Ba4O12Sn2TiZr (space group I4/mmm)
functional: PET-OMAD-S+D3(BJ) (machine-learned potential)
atomic volume: 13.5 Å3/atom

CoNi4Si10 (cobalt nickel silicide) (space group R-3m)
functional: MACE-MPA-0 (machine-learned potential)
atomic volume: 13.3 Å3/atom

ZrSiC2 (space group P3m1)
functional: PET-OMat-S+D3(BJ) (machine-learned potential)
atomic volume: 13.2 Å3/atom

Cd3SeTe2 (space group P6_3mc)
functional: SevenNet-l3i5 (machine-learned potential)
atomic volume: 34.3 Å3/atom

Co-Ni-Cu compound CoNi2Cu (space group P2/m)
functional: MACE-MPA-0 (machine-learned potential)
atomic volume: 11.2 Å3/atom

Nb-W-Mo compound NbW2Mo3 (space group C2/m)
functional: DFT-PBEsol
atomic volume: 15.8 Å3/atom

Ca2BiNbO6 (calcium bismuth niobium oxide) (space group Amm2)
functional: DFT-r2SCAN
atomic volume: 21.0 Å3/atom

Pt-Ni-Al compound PtNiAl3 (space group P3m1), +3% biaxial strain in the (0001) plane
functional: MACE-MPA-0 (machine-learned potential)
atomic volume: 15.8 Å3/atom

CaGeH2O4 (space group I-42d), at 6 GPa
functional: DFT-r2SCAN
atomic volume: 9.7 Å3/atom

spinel cobalt(II,III) sulfide, +0.75% uniaxial strain along [001]
functional: MACE-MPA-0 (machine-learned potential)
atomic volume: 14.3 Å3/atom
experiment: unstrained Co3S4 (Fd-3m): volume 14.84 Å³/atom (diffraction)

C7Si (space group P-6m2)
functional: PBE+D3(BJ)
atomic volume: 10.3 Å3/atom

bct elemental tin (space group I4/mmm)
functional: PET-OMat-S (machine-learned potential)
remark: doubtful: it relaxed to a cell whose proportions differ from the given one's by over 8%
atomic volume: 27.9 Å3/atom
experiment: volume 29.51 Å³/atom (diffraction)

WMoS4 (tungsten molybdenum sulfide) (space group P-6m2), -1.2% biaxial strain in the (0001) plane
functional: GFN1-xTB (tight binding)
remark: doubtful: it relaxed to a cell whose proportions differ from the given one's by over 8%
atomic volume: 17.0 Å3/atom

BaCrNbO6Pb (space group F-43m)
functional: DFT-PBE
atomic volume: 13.1 Å3/atom

Y2CdSe4 (yttrium cadmium selenide) (space group Fd-3m), at 1 GPa
functional: PET-OMat-S (machine-learned potential)
atomic volume: 28.8 Å3/atom

LiAlCr4S8 (lithium aluminum chromium sulfide) (space group F-43m)
functional: DFT-PBE
atomic volume: 18.1 Å3/atom

AsHfI (space group P3m1)
functional: PBE+D3(BJ)
atomic volume: 27.3 Å3/atom

WTiO4 (tungsten titanium oxide) (space group Cmmm), -2% biaxial strain in the (010) plane
functional: revPBE
atomic volume: 10.8 Å3/atom

TiMoN (titanium molybdenum nitride) (space group I-4m2), -1.6% biaxial strain in the (001) plane
functional: PET-OMat-S (machine-learned potential)
atomic volume: 12.2 Å3/atom

gamma-Ge3N4 (space group Fd-3m)
functional: DFT-PBEsol
atomic volume: 10.0 Å3/atom

SSe5Sn2Ti (space group P3m1)
functional: PBE+D3(BJ)
atomic volume: 23.5 Å3/atom

O4Se2Si3 (space group C2)
functional: WC
atomic volume: 17.6 Å3/atom

CIn2O (space group P-6m2)
functional: DFT-PBEsol
atomic volume: 15.7 Å3/atom

Fe-Co-Pd-Ni compound Fe5Co2Pd2Ni (space group Amm2), +1% uniaxial strain along [100]
functional: MACE-MPA-0 (machine-learned potential)
atomic volume: 12.7 Å3/atom